We ran optB88-vdW on Ni3Pt2RuSi6 (No. 99) and found that its E_form is -0.4 eV per atom.

When HfO6PbSnSr (No. 47) is calculated with vdW-DF-cx (remark: doubtful), the electron band mass is 0.52 m0.

When VF2 (P42/mnm) (+1% biaxial strain in the (001) plane) is calculated with MACE-MPA-0 (machine-learned potential), the elastic strain energy is 0.832 meV atom⁻¹ and the half-trace of the in-plane stress tensor (compression negative) is 1.015 GPa.

We ran MACE-MPA-0 (machine-learned potential) on a two-dimensional crystal of S2Se2SnTi and found that its E_form is -0.6 eV per atom.

When CoNiRuSi6 (No. 107) is calculated with GGA-PBE, the E_form is -0.4 eV per atom.

When Cu2Ni6PdSn3 (No. 164) (at a pressure of 6 GPa) is calculated with r²SCAN, the DOS within ~0.4 eV of EF is 0.518 states/eV per atom.

We ran WC on BiPZn3 (No. 25) (biaxial ε∥ = +2.4%, (001) plane) and found that its DOS within ~0.2 eV of EF is 0.224 states/eV per atom and its half-trace of the in-plane stress tensor (compression negative) is 1.226 GPa.

When Mg4GeBr4 (P-43m) is calculated with DFT-LDA (remark: without LO-TO splitting), the highest-frequency Γ mode without LO–TO splitting is 274 cm^-1.

We ran MACE-MPA-0 (machine-learned potential) on MgCdSe2 (R3m) and found that its volume is 29 Å³ per atom.

In the lab, unstrained SiC (8-layer polytype, P63mc) shows a band gap of 2.8 eV (optical). When 18H-silicon carbide (biaxial ε∥ = +2%, (11-20) plane) is calculated with GFN1-xTB (tight binding), the computed band gap Eg is 2.2 eV.

When Ba2Hf2Se3Te3 (No. 187) (at a pressure of 4 GPa) is calculated with LDA+SOC, the DOS within ~0.2 eV of EF is 0.270 states/eV per atom.

When MoS4W (No. 187) (biaxial ε∥ = +2%, (0001) plane) is calculated with PET-OMat-S+D3(BJ) (machine-learned potential) (remark: without LO-TO splitting), the highest-frequency Γ mode without LO–TO splitting is 454 cm^-1.

When η-AuSn4 (No. 68) (biaxial ε∥ = -0.5%, (001) plane) is calculated with PBEsol+D3(BJ), the DOS within ~0.2 eV of EF is 0.439 states/eV per atom.

We ran GGA-PBEsol on MgS6Se2Zn7 (No. 156) and found that its E_form is -0.8 eV per atom.

We ran r²SCAN on S2SeZn3 (No. 8) (ε_[100] = -1.6%, uniaxial) and found that its a-axis lattice constant is 14.14 Å, its lattice constant b is 3.884 Å, its c lattice constant is 9.290 Å, its mass density is 4.587 g cm⁻³, its nearest-neighbor distance averaged over all atoms is 2.344 Å and its minimum first-shell coordination distance d_min of Se is 2.411 Å.

When Au2Cu2In3Sn (Pmm2) (-1% biaxial strain in the (010) plane) is calculated with PET-OMat-S (machine-learned potential), the volume is 20 Å³ per atom.

When InGaAl8As10 (Cm) (+1% biaxial strain in the (100) plane) is calculated with HSE06@PBE, the computed band gap Eg is 1.8 eV.

We ran GGA-PBEsol on LuMg3 (No. 221) (remark: without LO-TO splitting) and found that its highest-frequency Γ mode without LO–TO splitting is 228 cm^-1.

When sodium trisulfide (Na2S3) (No. 36) is calculated with GGA-PBEsol, the volume is 21 Å³ per atom.

We ran HSEsol on HgSTe5Zn5 (No. 156) and found that its computed Eg (direct) is 0.588 eV.

When Sn2GeSi (Pmm2) (-0.5% uniaxial strain along [001]) is calculated with GGA-PBE, the a-axis lattice constant is 4.292 Å, the lattice constant b is 4.352 Å, the c lattice constant is 6.160 Å, the mass density is 4.881 g cm⁻³, the nearest-neighbor distance averaged over all atoms is 2.585 Å and the minimum first-shell coordination distance d_min of Ge is 2.516 Å.

When Nb3Ni12Ti (No. 25) is calculated with GGA-PBE, the maximum local spin moment is 0.000 μ_B.

When Ag11CuSn4 (No. 38) (biaxial ε∥ = +1.6%, (001) plane) is calculated with GGA-PBE, the longest center-to-vertex distance in the Sn coordination polyhedron is 3.108 Å and the ε⊥ (normal to the (001) plane) is -2.168 %.

When elpasolite Cs2LiLaCl6 (Fm-3m) (at 3 GPa) is calculated with GGA-PBE, the computed Eg (direct) is 4.955 eV.